{"compound": "CsCl-type InSb", "space_group": "No. 221", "method": "LDA", "density of states within about 0.2 eV of the Fermi energy [states/eV per atom]": 0.569}
{"compound": "Al3ScN4", "space_group": "No. 156", "system": "under an applied pressure of 4 GPa", "method": "PBEsol", "relative volume change [%]": -2.088}
{"compound": "PtHfSi", "space_group": "No. 216", "method": "PBE", "calculated band gap [eV]": 1.4}
{"compound": "SrNbO3", "space_group": "Pm-3m", "system": "at 20 GPa", "method": "r2SCAN", "volume [Å³ per atom]": 12, "experimental value": "SrNbO3 (Pnma) at ambient pressure: volume 13.07 Å³/atom (diffraction)"}